HfTiZr2O8 in P-1 by r2SCAN meta-GGA -> atomic volume 12.1 Å3/atom
orthorhombic NbW₂TiSi₄ in No. 25, +1% uniaxial deformation along [010] by DFT (PBEsol) -> atomic volume 14.7 Å3/atom
rhombohedral NbTaNa₂S₆ in No. 146 by r2SCAN meta-GGA -> atomic volume 21.5 Å3/atom
cubic KTaO₃ (potassium metatantalate) in No. 221 by DFT (PBEsol) -> atomic volume 12.7 Å3/atom [expt.: volume 12.69 Å³/atom (298 K, diffraction)]